Computed values

[r2SCAN+rVV10] wurtzite BeO (P6₃mc, hexagonal), -3.6% strain applied along the [1-100] axis: average volume per atom = 6.7 Å³ per atom; vs experiment: unstrained BeO (P63mc): volume 6.90 Å³/atom (diffraction)